r2SCAN+rVV10 predicts that 1T-tungsten disulfide has an electronic density of states near the Fermi level (within about 0.2 eV) of 0.355 states/eV per atom and an average band velocity magnitude at EF of 4.612 10⁵ m/s.
PBE predicts that zinc selenide (remark: without LO-TO splitting) has a highest phonon wavenumber at q = 0 (without LO–TO splitting) of 194 cm-1. Measurements on it find a highest zone-centre phonon of 205 cm⁻¹ (zinc blende, powder, 300 K, Raman scattering).
PBE gives MnFe2Ni3 intermetallic (Pmma, no. 51) (uniaxial [001] strain of -0.75%) an electronic density of states near the Fermi level (within about 0.4 eV) of 0.981 states/eV per atom, a degree of spin polarisation around EF of -25.41 %, a max. atomic spin moment ms of 3.083 μB, an E(ε) − E(0) of -0.413 meV per atom and a uniaxial stress (tension positive) of 0.655 GPa.
PBE predicts that W3MoFe8 intermetallic (P3m1, no. 156) (remark: doubtful) has an enthalpy of formation of -0.03 eV atom⁻¹.
PBEsol predicts that epsilon-Ag3Sn (+1.2% (001) biaxial strain) (remark: doubtful) has an E(ε) − E(0) of 2.083 meV per atom.
PET-OMat-S (machine-learned potential) predicts that zirconium titanium sulfide (ZrTiS4) (P-4m2, no. 115) (at p = 6 GPa) has a volume per atom of 18.5 Å3/atom.
r2SCAN predicts that AlBN2 (R3m, no. 160) (+1% (0001) biaxial strain) has a softest optical mode frequency at q = 0 (negative if unstable) of 316.5 cm-1.
PET-OMat-S (machine-learned potential) predicts that GeSi (P3m1, no. 156) (uniaxially strained by +3.6% along [11-20], zero transverse strain) (remark: without LO-TO splitting) has a highest phonon wavenumber at q = 0 (without LO–TO splitting) of 451 cm-1. In the lab, Si0.5Ge0.5 (diamond-type random alloy, Fd-3m) shows a highest zone-centre phonon of 490 cm⁻¹ (film, 300 K, Raman scattering).
PBEsol predicts that titanium digermanide (Immm, no. 71) has an enthalpy of formation of -0.37 eV atom⁻¹.
MACE-MPA-0 (machine-learned potential) gives Ru (Fm-3m) a bulk modulus of 322 GPa. In the lab, Ru (hcp, P63/mmc) shows a bulk modulus of 320.8 GPa.
SevenNet-l3i5 (machine-learned potential) predicts that C4Mo3Si2Ti3 (P-3m1, no. 164) has an enthalpy of formation of -0.53 eV atom⁻¹.
GFN1-xTB (tight binding) gives BP (Fmm2) a volume per atom of 16.0 Å3/atom. In the lab, BP (F-43m) shows a volume of 11.68 Å³/atom (diffraction).
PBEsol predicts that β-tellurium trioxide (+2.25% [0001]/[11-20] shear strain) has an average nearest-neighbor distance ⟨dNN⟩ of 1.931 angstrom, a minimum distance from O to its nearest neighbors of 1.924 angstrom and a first-shell O bond distance (max.) of 1.944 angstrom.
PBE+D3(BJ) gives Bi2Cl2SbTa (P-6m2, no. 187) a volume per atom of 23.9 Å3/atom.
PBEsol gives copper indium oxide (R3m, no. 160) (at p = 1.5 GPa) a volume per atom of 13.3 Å3/atom. Measurements on CuInO2 (R-3m) at ambient pressure find a volume of 13.60 Å³/atom (diffraction).
PBEsol gives Li3As (P63/mmc) a volume per atom of 16.0 Å3/atom. When it is measured, the volume is 16.27 Å³/atom (diffraction).